Calculated properties

* Ca₂NdMg₄Ge₄ (space group Immm): r²SCAN average volume per atom 22.4 Å3/atom
* LiCaPO₄ (space group I-4): r2SCAN+rVV10 average volume per atom 11.2 Å3/atom [experiment: LiCaPO4 (P31c): volume = 11.63 Å³/atom (diffraction)]